MgNa$_{2}$SiO$_{4}$ (Pc) | r2SCAN meta-GGA | magnetic moment: 0.0 μB/atom
InCuGe$_{2}$P$_{4}$ (I$\bar{4}$), temperature: 300 | r2SCAN meta-GGA | largest principal value of the r2SCAN BTE lattice thermal conductivity tensor at 300 K: 26.70 W/m·K | minimum principal component of κ$_{ph}$(300 K) from the BTE at the r²SCAN level: 23.68 W/m·K | ratio of largest to smallest principal lattice thermal conductivity at 300 K from the phonon Boltzmann equation at the r²SCAN level: 1.13 | directionally averaged lattice thermal conductivity κ$_{l}$ at 300 K for a monoisotopic composition (Peierls–Boltzmann equation, r2SCAN): 26.47 W/m·K | r2SCAN BTE mode-averaged phonon linewidth normalized by frequency at 300 K: 0.6 % | Wigner coherence term as a fraction of the total lattice thermal conductivity at 300 K (r2SCAN, Boltzmann transport): 0.0 %
PdAg$_{2}$Cl$_{4}$ (P4/mmm) | r2SCAN+rVV10 | magnetic moment: 0.0 μB/atom
TiPtBa$_{2}$O$_{6}$ (Fm$\bar{3}$m) | r2SCAN meta-GGA | static dielectric constant κ: 42
NaAsSe$_{2}$ (Cc) | r2SCAN+rVV10 | volume per atom: 26 Å3/atom; vs expt.: NaAsSe2 (Pc): volume 25.47 Å³/atom (100 K, diffraction)
ZnCuYP$_{2}$ (P3m1) | r2SCAN meta-GGA | electronic part of the relative permittivity (ε$_{el}$): 15.60 | frequency of the lowest Γ-point optical mode: 86 cm⁻¹ | max. Gamma-point phonon frequency (incl. LO/TO splitting): 349 cm⁻¹ | polar coupling factor 1/ε(∞) − 1/ε(0): 0.0241
PaPrB$_{4}$C$_{4}$ (P4/m) | r2SCAN meta-GGA | crystallographic density D$_{x}$: 7.13 g cm⁻³ | energy relative to the most stable decomposition products: 71 meV per atom | electronic DOS g(E$_{F}$): 0.24 per eV per atom
AuTe2Cl (Cmcm) | r2SCAN+rVV10 | magnetic moment: 0.0 μB/atom
Tl$_{3}$Er (Pm$\bar{3}$m) | r2SCAN meta-GGA (remark: 4f moments left out) | magnetic moment: 0.0 μB/atom
PdLi$_{2}$Na$_{2}$H$_{4}$ (I4/mmm) | r2SCAN meta-GGA | E$_{f}$: -0.4 eV/atom
CuSiBO$_{4}$ (I$\bar{4}$) | r2SCAN meta-GGA | magnetic moment: 0.0 μB/atom
Rb$_{2}$S$_{3}$ (Cmc2$_{1}$), temperature: 300 | Boltzmann equation in PET-MAD, on a structure that the potential relaxed and DFT didn't | κ$_{C}$/(κ$_{P}$ + κ$_{C}$) at 300 K (phonon BTE, ML potential): 15 % | relative contribution of four-phonon processes to the scattering of heat-carrying modes at 300 K, from the Boltzmann transport equation with a machine-learned potential: 11 % | phonon mean free path at which the normalized cumulative κ$_{L}$ reaches 0.5 (BTE with an MLFF, T = 300 K): 12.6 nm